r2SCAN run on Ra3BaO4 (P-6m2, #187) finished: E_f = -2.57 eV per atom
HSE06 run on LiSi2N3 (Cmc2_1, #36) finished: computed minimum vertical gap between the valence and conduction bands = 6.97 eV
PBE run on CsTl4Br5 (C2/m, #12) finished: E_f = -1.06 eV per atom
r2SCAN+rVV10 run on RbGaRu2O6 (P21/m), no spin finished: V/N = 15.0 Å3/atom
r2SCAN run on SnF4 (I4_1md, #109) finished: V/N = 13.4 Å3/atom [experimental value: SnF4 (I4/mmm): volume 13.01 Å³/atom (diffraction)]
r2SCAN run on FeCr2TiO6 (R3, #146) finished: computed bandgap energy = 0.51 eV
r2SCAN+D3 run on BiCdS2Cl (Pnma, #62) finished: ρ = 5.93 g/cm^3, energy relative to competing phases = -30 meV atom⁻¹
r2SCAN run on ZrGe2 (Cmcm, #63) finished: V/N = 18.3 Å3/atom [experimental value: volume 17.78 Å³/atom (diffraction)]
r2SCAN+D4 run on (C6H4O2)(Cl2) (P-1, #2) finished: V/N = 14.2 Å3/atom
r2SCAN run on Cs4Cu4Se5 (C2/m, #12) finished: V/N = 30.3 Å3/atom
r2SCAN run on Y2AlGe2 (P4/mbm, #127) finished: ρ = 5.51 g/cm^3, energy relative to competing phases = 24 meV atom⁻¹, E_coh = 4.72 eV per atom, N(E_F) = 0.38 per eV per atom
r2SCAN run on MgScS2 (P-3m1, #164) finished: V/N = 17.9 Å3/atom
PBE run on CaSnN2 (R-3m, #166) finished: ρ = 5.78 g/cm^3, energy relative to competing phases = 9 meV atom⁻¹, E_coh = 4.31 eV per atom
HSE06 run on K2Cu2HfS4 (C222, #21) finished: computed minimum vertical gap between the valence and conduction bands = 3.54 eV
r2SCAN run on LuHf4Ga4As (Pmmn, #59) finished: total magnetic moment per atom = 0.00 μB/atom
r2SCAN run on La4Mn3O12 (R-3, #148) finished: V/N = 11.9 Å3/atom